r²SCAN run on CdSe (Fm-3m) finished: volume per atom = 23.0 Å3/atom [lab value: CdSe (P63mc): volume = 28.05 Å³/atom (diffraction)]
r²SCAN run on Mg2Cd3ZnS6 (P2/m), -1% [001] uniaxial strain finished: longest Cd bond length in the first coordination shell = 2.723 Å, average transverse strain = 0.175 %
WC run on MgPt2 (Fd-3m) finished: ΔEf = -0.53 eV per atom
PET-MAD-S 1.6 (machine-learned potential) run on AsS2 (P63/mmc) (remark: doubtful: it includes the strain energy of another functional's geometry) finished: relative energy vs. the P21 polymorph = 454.6 meV atom⁻¹